Calculated properties

HSE06@PBE gives trigonal Zn3S2Se [P3m1] a calculated width of the largest electronic gap close to EF of 2.655 eV and a calculated energy gap between occupied and unoccupied states of 2.655 eV.

DFT (PBE) predicts that monoclinic SnSi3GeC3 [Cm] has a calculated E_gap of 0.00 eV.

DFT (PBEsol) predicts that a Hf-for-W substitution (next to 10 Si) in orthorhombic ordered W0.75Mo0.25Ge0.25Si1.75 [Amm2] (1 in 6) has a DOS within ~0.4 eV of EF of 0.214 states/eV per atom.

MACE-MPA-0 (machine-learned potential) gives anatase-type ZrO2 a bulk modulus B of 153 GPa. In experiments on ZrO2 (P21/c), the bulk modulus is 187 GPa (single crystal, average of single-crystal elastic constants from Brillouin scattering).

DFT (PBEsol) gives monoclinic ordered Si0.75Ge0.25O2 [C2] a mass per unit volume of 2.668 g/cc, an average nearest-neighbor distance ⟨dNN⟩ of 1.633 Å, a cell length a of 7.115 Å, a length of lattice vector b of 7.110 Å, a unit cell dimension c of 7.011 Å and a conventional-cell β of 90.26 degrees.

r²SCAN+rVV10 gives tetragonal BaLi2GeS4 [I-42m] a calculated width of the largest electronic gap close to EF of 2.542 eV and a calculated energy gap between occupied and unoccupied states of 2.542 eV. Measurements on it find a band gap of 3.66 eV (powder).

DFT (PBEsol) predicts that monoclinic Si6ON7 [Pm] (middle pair) has a cell length a of 7.903 Å, a length of lattice vector b of 5.771 Å, a unit cell dimension c of 7.552 Å and a shortest O–O distance of 3.595 Å.

DFT-LDA predicts that the (010) facet of orthorhombic WIrO4 [Cmmm] (13.3 Å film) has a γ_surf of 1.26 J/m2.

PET-MAD-S 1.6 (machine-learned potential) predicts that the (100) facet of TlSe-type TlInTe2 (12.6 Å film) has a γ_surf of 0.17 J/m2.

DFT (PBEsol) predicts that triclinic KLi3PbO4 [P-1] has a static k value of 10.5.

DFT (PBEsol) predicts that the (100) facet of tetragonal CaCO [I4mm] (3.6 Å film) has a γ_surf of 0.55 J/m2.

DFT (PBEsol) predicts that the (110) facet of tetragonal FeCo2Ni3 [P4mm] (5.2 Å film) has a DOS within ~0.2 eV of EF of 1.407 states/eV per atom, a near-EF spin polarization of -73.22 % and a largest on-site spin moment of 2.900 Bohr magnetons.

PBEsol+D3(BJ) gives the (100) facet of orthorhombic ordered In0.2Ga0.2Al0.6As [Imm2] (4.1 Å film) (remark: doubtful: it includes the strain energy of another functional's geometry) a γ_surf of 0.86 J/m2.

MACE-MPA-0 (machine-learned potential) predicts that Al substituting for Ga in wurtzite GaN [P63mc] (1 in 24) has a substitutional energy of -1.86 eV.

PET-OMat-S (machine-learned potential) gives a neutral Si vacancy (site 2 of 4) in TiNbSi4 [Amm2] (30-atom cell, from the pure elements) an energy of formation of 0.30 eV.

MACE-MPA-0 (machine-learned potential) predicts that tetragonal GeTiO4 [P-421m] has an average volume per atom of 10.2 Å³ per atom.